Task: estimate the LDA result for a 2D form of In$_{2}$SeS in R3m (1 layer).
Answer: CBM effective mass 0.20 m₀

Task: estimate the r²SCAN result for Co$_{3}$NiGe$_{2}$ in Pm.
Answer: lattice parameter a 4.987 Å, unit cell dimension b 3.818 Å, unit-cell parameter c 7.185 Å, theoretical density 9.243 g/cm^3, average nearest-neighbor distance 2.365 Å and lattice parameter β (conventional cell) 90.99 °

Q: What does optB88-vdW give for WMoSe$_{4}$ in Pmma?
A: The calculated band gap E$_{g}$ is 0.76 eV.
In experiments on Mo0.5W0.5Se2 (monolayer, P63/mmc), the optical gap is 1.57 eV (monolayer, 300 K, photoluminescence).

Task: estimate the MACE-MPA-0 (machine-learned potential) result for α-cristobalite germanium oxide.
Answer: volume per atom 16.1 Å3/atom
Experimentally, GeO2 (P42/mnm) has a volume of 9.22 Å³/atom (diffraction).

Task: estimate the GGA-PBEsol result for calcium hydride fluoride (CaHF) in F$\bar{4}$3m.
Answer: formation energy -2.25 eV atom⁻¹

Q: What does r2SCAN+D3(BJ) give for GaAlTe$_{2}$ in P3m1?
A: The harmonic average of the effective mass of holes over crystal directions is 0.386 m₀.

Q: What does r²SCAN give for a 2D form of MoSeTe (remark: doubtful)?
A: The ionization energy is 5.31 eV.

Task: estimate the LDA result for MgZn$_{4}$O$_{5}$ in I$\bar{4}$m2.
Answer: calculated maximum bandgap in the neighbourhood of the Fermi energy 1.045 eV and calculated ε(lowest unoccupied) − ε(highest occupied) 1.045 eV
Measurements on Zn0.8Mg0.2O (alloy, wurtzite, P63mc) find an optical gap of 3.75 eV (film, 300 K, nominal composition, Mg fraction 0.1725 by EDX, Tauc plot of absorption).

Task: estimate the LDA result for the (110) surface of cubic boron arsenide (15.3 Å film) (remark: doubtful: it includes the strain energy of another functional's geometry).
Answer: surface energy γ 1.83 J/m^2

Q: What does r2SCAN+rVV10 give for the (100) surface of Te$_{5}$Se in C2 (17.6 Å film)?
A: The E$_{vac}$ − E$_{CBM}$ is 4.71 eV.

Q: What does r2SCAN+rVV10 give for a 2D form of 1T-tin(IV) selenide (2 layers)?
A: The ionization energy is 6.28 eV.

Task: estimate the GGA-PBEsol result for La$_{4}$Pt$_{4}$Bi$_{3}$Sb in P$\bar{4}$3m.
Answer: formation energy -1.05 eV atom⁻¹